Computed values

compound	space group	theory	atomic volume [Å³ per atom]	measured
GeTe	P3m1, No. 156	rev-vdW-DF2	28	GeTe (Fm-3m): volume 26.81 Å³/atom (diffraction)
RuB	I4₁md, No. 109	r2SCAN meta-GGA	10	-
NiPtSi₂	Pmn2₁, No. 31	r2SCAN meta-GGA	14	-
PdSc₁₅O₁₆(SeO₃)₈	P1, No. 1	r2SCAN meta-GGA	13	-
CoRuSbTe₃	P2₁, No. 4	r²SCAN+rVV10	21	-
Si₂Se₃S	Cm, No. 8	r²SCAN+rVV10	27	-
Sc2AgZn	Fm-3m	r2SCAN meta-GGA	19	-
MgFe₂O₃	Cmcm, No. 63	r²SCAN+U	12	-
Ta₂W₂C₃	I4/mmm, No. 139	r2SCAN meta-GGA	12	-
InSe	R-3m, No. 166	r2SCAN meta-GGA	34	-
TiO(SO₄)	P4/n, No. 85	r²SCAN+U+rVV10	11	TiO(SO4) (Pnma): volume 12.95 Å³/atom (298 K, diffraction)
zinc blende MnAs	-	r2SCAN meta-GGA	23	MnAs (Pnma): volume 16.73 Å³/atom (diffraction)